Computed values

PbNiTh in F-43m, no. 216; PBEsol (remark: doubtful: the gap is so narrow that the bands may be inverted); hole mass (harmonic mean over directions) 0.292 m_e
Zn4AgSr5 in P4/mmm, no. 123; SevenNet-l3i5 (machine-learned potential); formation energy -0.2 eV/atom
TaV3Mo2Os2 in Pn-3m; OFR2 (remark: doubtful: it includes the strain energy of another functional's geometry); energy of mixing from Ta2MoOs and V2MoOs in the Fm-3m structure 41.96 meV/atom
Mo14WTa in P4/mmm, no. 123; PBEsol; density of states within about 0.4 eV of the Fermi level 0.594 states/eV per atom
Ca2Cu2Sn in C2/c, (100) surface, 14.1 Å film; HISS; theoretical band gap 0.0 eV
Al5Ag in P-3m1, no. 164, (10-10) facet, 5.0 Å slab; PBEsol; density of states within about 0.2 eV of the Fermi level 0.434 states/eV per atom
AlNiPdHf in P-3m1, no. 164, (10-10) facet, 10.8 Å slab; r2SCAN+rVV10; work function 3.9 eV
NaBa2RuO6, (110) film, about 12 Å thick, with C for the outermost O; HSE06; theoretical band gap 1.2 eV
AuRuTi2 in P4/mmm, no. 123; r2SCAN; density of states within about 0.2 eV of the Fermi level 0.919 states/eV per atom; mean Fermi velocity 3.361 10⁵ m/s
Bi2Sr4Rb2O9F in Pmmm, no. 47, middle pair; r2SCAN+D4; theoretical widest gap near the Fermi level 1.123 eV
Fe2ScCP in Cmcm, no. 63, neutral v_Fe, 30-atom simulation cell; LDA; density of states within about 0.4 eV of the Fermi level 0.606 states/eV per atom
AlGa2NiRu2TiHf2 in Pm, no. 6; PBEsol; theoretical band gap 0.0 eV
MoP2 in Cmc21, no. 36, Sb_P (4-fold site), 1 of 24 replaced; HSE06; substitution energy 1.7 eV
Ca2LaN2 in R-3m, neutral La-on-Ca antisite, 35-atom cell, from the pure elements; rVV10; formation energy -0.5 eV
XA-type CoFe2Si; r2SCAN; lattice constant a 5.566 Å; density 7.654 g/cm³; mean distance to the nearest neighbour 2.410 Å; shortest distance between two atoms 2.410 Å; vs measured: a = 5.64 Å (polycrystal, 295 K, powder X-ray diffraction)
In6NPAs4 in Pm, no. 6; HSE06; theoretical gap between filled and empty levels 0.000 eV
GaPtCa in P-6m2, no. 187; r2SCAN+SOC (remark: doubtful: it includes the strain energy of another functional's geometry); formation energy -0.9 eV/atom
Y3Te2S2 in C2/m, no. 12; PET-OMat-S (machine-learned potential); formation energy -1.8 eV/atom
RhMg2 in Cmcm, no. 63, (001) facet, 13.4 Å slab; HSE06; density of states within about 0.2 eV of the Fermi level 0.281 states/eV per atom
Be3Sr3LiB3O9F4 in R3m, no. 160, Cl_F (3-fold site), 1 of 8 replaced; r2SCAN; lattice constant a 10.46 Å; lattice constant c 8.474 Å; mean distance from the doped site to its 3 nearest neighbours 2.113 Å; change in volume per atom 1.955 %
Hf2In4Ga in P4/mbm, (100) surface, 15.0 Å film; r2SCAN; theoretical band gap 0.0 eV
Ti2Si3 in P63/mmc, Mn substituting for Ti, 1 in 16; r2SCAN; lattice constant a 3.584 Å; lattice constant c 14.80 Å; mean distance from the doped site to its 7 nearest neighbours 2.565 Å; change in volume per atom -0.480 %
Al5Cu2Ni3 in Cmmm, no. 65, (100) facet, 8.1 Å slab; r2SCAN; density of states within about 0.2 eV of the Fermi level 0.457 states/eV per atom
Cu2Ni3Co5 in Pm, no. 6; PBEsol (remark: doubtful: it relaxed to a cell whose proportions differ from the given one's by over 8%); density of states within about 0.4 eV of the Fermi level 1.090 states/eV per atom; spin polarisation near the Fermi level -66.63 %; largest spin moment on one atom 1.710 μB